How well do first-principles methods describe C10H5F5Fe (P21/m)?

### Volume
| source | value | notes |
|---|---|---|
| expt. | 10.81 Å³/atom | 100 K, diffraction |
| HSE06+D3 | 10.93 Å³/atom | calculated |
| SevenNet-l3i5+D3(BJ) (machine-learned potential) | 10.11 Å³/atom | calculated |
| r²SCAN+D3(BJ) | 10.54 Å³/atom | calculated |
| rVV10 | 10.32 Å³/atom | calculated |
| r²SCAN+rVV10 | 10.24 Å³/atom | calculated |